{"formula": "Ag2GeSiTe4", "sg": "Fmm2", "xc": "PBEsol", "theoretical electronic band gap [eV]": 0.00}
{"formula": "RhNiCu2Al4", "sg": "Imma", "xc": "MN12-SX", "theoretical electronic band gap [eV]": 0.00}
{"formula": "MnCo2Ir2ZnGa2", "sg": "P4mm", "xc": "HISS", "theoretical electronic band gap [eV]": 0.00}
{"formula": "Re3Se2Te4", "sg": "P-6m2", "xc": "vdW-DF-cx+SOC", "theoretical electronic band gap [eV]": 0.00}
{"formula": "In4Hf2SiO12", "sg": "P1", "xc": "HSE06", "theoretical electronic band gap [eV]": 4.13}
{"formula": "Cs2HgSe2", "sg": "C2/m", "case": "on the lattice of Cs2HgPo2", "xc": "AM05", "remark": "doubtful: a control may not isolate what it is meant to, or may not be quite as described", "theoretical electronic band gap [eV]": 1.93, "measured": "Cs2HgSe2 (Pbam): optical gap 3.0 eV (at an unstated temperature, by diffuse reflectance, on a powder)"}
{"formula": "C6H2B2Cl2Te4", "sg": "P-1", "case": "under 2 GPa", "xc": "HSE06+D3", "theoretical electronic band gap [eV]": 2.37}
{"formula": "CsY5S8", "sg": "C2/m", "case": "-3.6% biaxial strain in the (001) plane, other dimensions held", "xc": "r2SCAN", "theoretical electronic band gap [eV]": 2.37}
{"formula": "Mg2Sc2Pd3Pt9", "sg": "I4/mmm", "xc": "HISS", "theoretical electronic band gap [eV]": 0.00}
{"formula": "Sn2S", "sg": "P6_3/mmc", "xc": "WC", "theoretical electronic band gap [eV]": 0.00}
{"formula": "C4H9N5", "sg": "C2/c", "case": "-0.5% biaxial strain in the (001) plane", "xc": "HSE06+D3", "theoretical electronic band gap [eV]": 6.98}
{"formula": "Pd3Cu3Sn2", "sg": "Pmmm", "xc": "WC", "theoretical electronic band gap [eV]": 0.00}
{"formula": "HfZr2Ag", "sg": "P4/mmm", "xc": "HSE06", "theoretical electronic band gap [eV]": 0.00}
{"formula": "Lu2CoCuO6", "sg": "R-3", "xc": "HSE06", "theoretical electronic band gap [eV]": 1.91}
{"formula": "rutile NiF2", "xc": "PBEsol", "remark": "not the ground state", "theoretical electronic band gap [eV]": 0.47, "measured": "band gap 9.0 eV"}
{"formula": "Co2NiCu", "sg": "P2_1/m", "case": "-3% [100] uniaxial strain", "xc": "HSE06", "theoretical electronic band gap [eV]": 0.00}
{"formula": "Fe3InSn2", "sg": "P6/mmm", "case": "under 16 GPa", "xc": "PBEsol+DMFT", "theoretical electronic band gap [eV]": 0.00}
{"formula": "černýite (Cu2CdSnS4)", "case": "+0.5% [110] uniaxial strain", "xc": "HSE06", "theoretical electronic band gap [eV]": 1.22, "measured": "unstrained Cu2CdSnS4 (tetragonal, I-42m): band gap 1.38 eV"}
{"formula": "Pb2Mg2S3Se", "sg": "R3m", "xc": "HSE06", "theoretical electronic band gap [eV]": 1.29}
{"formula": "Sn2Ge2SeSTe2", "sg": "Pm", "case": "under 1 GPa", "xc": "PBE0", "remark": "doubtful: the k-points may have missed a band edge, or a crossing of bands", "theoretical electronic band gap [eV]": 1.09}
{"formula": "Ir4Zn3Sn", "sg": "I4/mmm", "xc": "PBEsol", "theoretical electronic band gap [eV]": 0.00}
{"formula": "I2Br", "sg": "C2", "case": "+1% strain along the [100] axis, no transverse cell relaxation", "xc": "evGW0@r²SCAN", "remark": "doubtful: the step to a band edge, which was taken from another method's bands, may not hold here", "theoretical electronic band gap [eV]": 2.80}
{"formula": "CaRh3Ge2", "sg": "P6/mmm", "case": "-3% [0001] uniaxial strain", "xc": "HSE06", "theoretical electronic band gap [eV]": 0.00}
{"formula": "CaMgTi4O10", "sg": "Amm2", "case": "-0.5% [001] uniaxial strain", "xc": "LDA", "theoretical electronic band gap [eV]": 2.78}